How well do first-principles methods describe NaBaZrF7 (Pnma)?

### Volume
| source | value | notes |
|---|---|---|
| r2SCAN meta-GGA | 13.97 Å³/atom | calculated |
| experiment | 14.23 Å³/atom | 293 K, diffraction |